formula, space group, case, theory, remark, calculated band gap [eV], experiment
In4P2AsSb, P-4m2, external pressure of 8 GPa, DFT-HSE06, -, 0.97, -
TiSnPb2O6, P4mm, +2.4% uniaxial deformation along [110], DFT-PBEsol, -, 1.98, -
corundum-type Ta2Mg4O9, -, biaxially strained by -2.4% in the (11-20) plane, HSE06@PBE, -, 5.96, -
ZnTe (zinc telluride), -, -, HSE06@PBE, -, 1.90, band gap 2.26 eV (298 K)
BiP3Se2Te4, Imm2, at 2 GPa, DFT-r2SCAN, -, 0.00, -
WS2 (tungsten disulfide), P6_3/mmc, biaxially strained by -3% in the (0001) plane, PBE+D3(BJ), -, 0.96, "unstrained WS2 (layer-type, P63/mmc): band gap 1.35 eV"
Pb3Se2Te, P-3m1, -, DFT-r2SCAN, -, 0.82, -
Tl, Im-3m, -, vdW-DF-cx, -, 0.00, "Tl (hexagonal): band gap 0 eV (metallic, no gap)"
L12 Cu3Pd, Pm-3m, biaxially strained by +1% in the (111) plane, WC, -, 0.00, "unstrained Cu3Pd (Fm-3m): band gap 0 eV (a metal, no gap)"
BaSeO4, F-43m, at 10 GPa, RPBE, -, 3.83, -
ordered AlAs0.75Sb0.25, R3m, "+3.6% equibiaxial strain in (10-10), other strain components zero", DFT (LDA), doubtful: the gap is so narrow that the bands may be crossed or inverted, 0.12, -
TeSO6, R-3, -, GW (G0W0 from PBEsol), -, 2.72, -
AgNO2 (silver nitrite), Imm2, +1.2% uniaxial deformation along [100], r2SCAN+D4, -, 1.38, -
Pt6PbCaO8, Pm-3, -, PW91, -, 0.00, -
Pt2NCl, P-4m2, in the Pt2NBr lattice, HSEsol, "doubtful: the step to a band edge, which was taken from another method's bands, may not hold here", 0.00, -
LuFe6Ge3Si3, P-6m2, +0.8% uniaxial strain along [0001], vdW-DF-C09, -, 0.00, -
Ga5InP3As3, Pm, -, HSE06@PBE, -, 1.63, -
ordered Si0.5Ge0.25Sn0.25, P-4m2, "+2% equibiaxial strain in (001), other strain components zero", DFT (LDA), doubtful: the gap is so narrow that the bands may be crossed or inverted, 0.04, -
Mn3Nb3Li4Te2O16, Cm, -, DFT-PBE, not the ground state, 0.54, -
Zn3MnSeTe3, Amm2, external pressure of 4 GPa, DFT-HSE06, -, 1.72, -
27R-silicon carbide, -, biaxially strained by +2.4% in the (0001) plane, GFN1-xTB (tight binding), -, 2.26, "unstrained SiC (4H polytype, P63mc): band gap 3.26 eV"
Sn3HfO8, Cmmm, -, HSE06@PBE, -, 3.32, -
Ti2SnPb3O9, Cmmm, -, DFT-PBEsol, -, 2.32, -
HfGe2SiO8, Cmmm, "ε = +3.6% along [010], all other strain components zero", HSE06@PBE, -, 4.02, -